formula  symmetry  system  functional  remark  result  experiment
Zr4PdZn  P4/mmm  -  optB88-vdW  -  density of electronic states g(E) within roughly 0.2 eV on either side of the Fermi level 0.697 states/eV per atom  -
orthorhombic RbPSe₃  Immm  -  DFT-PBEsol  -  average volume per atom 30 Å³ per atom  RbPSe3 (P3121): volume 29.22 Å³/atom (100 K, diffraction)
monoclinic ZrBaAsPO₈  Cm  -1.6% biaxial strain in the (001) plane  EV93  -  direction-averaged optical dielectric constant 3.090; long-wavelength refractive index n_∞ averaged over polarisation directions 1.758  -
hexagonal PdPt  P6̄m2  -  DFT-HSE06  doubtful: it includes the strain energy of another functional's geometry  formation energy per atom 0.0 eV/atom  -
tetragonal ordered InP₀.₅As₀.₂₅Sb₀.₂₅  I4̄  -  DFT-r2SCAN  -  formation energy per atom -0.3 eV/atom  -
monoclinic ordered IrAsTe₀.₅Se₀.₅  P2₁  -  DFT-PBEsol  -  v_L (polycrystal) 5.188 km/s; v_t (polycrystal) 2.996 km/s; θ_D from elastic constants 374.0 K  -
Zr2TiSe3H3I3  Cm  -  DFT (LDA)  -  calculated E_g 1.0 eV  -
tetragonal Mo₅Nb  P4/mmm  -  DFT-HSE06  -  density of electronic states g(E) within roughly 0.2 eV on either side of the Fermi level 0.440 states/eV per atom  -
Fe2AlGe  P4/mmm  -  optB86b-vdW  -  density of electronic states g(E) within roughly 0.4 eV on either side of the Fermi level 0.926 states/eV per atom; electron spin polarization in an energy window around E_F -7.45 %; maximum spin magnetic moment on a single atom 0.070 Bohr magnetons; energy of mixing ΔE_mix (reference states: FeAl and FeGe, both in space group Pm3̄m) -55.27 meV atom⁻¹  -
Li2TeSeO6F2  Cm  -  r²SCAN+D4  -  average volume per atom 14 Å³ per atom  -
ZrW2Mo2C5  P3m1  -  MACE-MPA-0 (machine-learned potential)  -  formation energy per atom -0.1 eV/atom  -
rhombohedral AuBa₂As  R3̄m  -  SCAN  -  calculated lowest direct bandgap 0.735 eV  -
rhombohedral CuNi₂PdSc₄  R3̄m  +1% biaxial strain in the (10-10) plane  r²SCAN+rVV10  -  average volume per atom 17 Å³ per atom  -
orthorhombic ZnSiAs₂  Pna2₁  -  DFT-HSE06  -  calculated E_g 1.7 eV  ZnSiAs2 (chalcopyrite, I-42d): band gap 1.7 eV (300 K, direct)
hexagonal Ga₃NiRh₂Zr₃  P6̄2m  -  DFT-HSE06  -  formation energy per atom -0.9 eV/atom  -
trigonal GeBi₄STe₆  P3̄m1  -  DFT (LDA)  doubtful: the gap is so narrow that the bands may be inverted  directional harmonic mean hole mass ⟨1/m_h*⟩⁻¹ 0.060 m₀  -